Calculated properties

In experiments on GaAlO3 (alloy, R-3c), the band gap is 6.45 eV (film, XPS energy-loss onset). HSE06@PBE gives GaAlO$_{3}$ [C2/m, monoclinic] (keeping the InAlO$_{3}$ lattice) a calculated energy gap of 3.50 eV. WC gives BiAlO$_{3}$ [Pmm2, orthorhombic] (at 12 GPa) a calculated energy gap of 0.00 eV.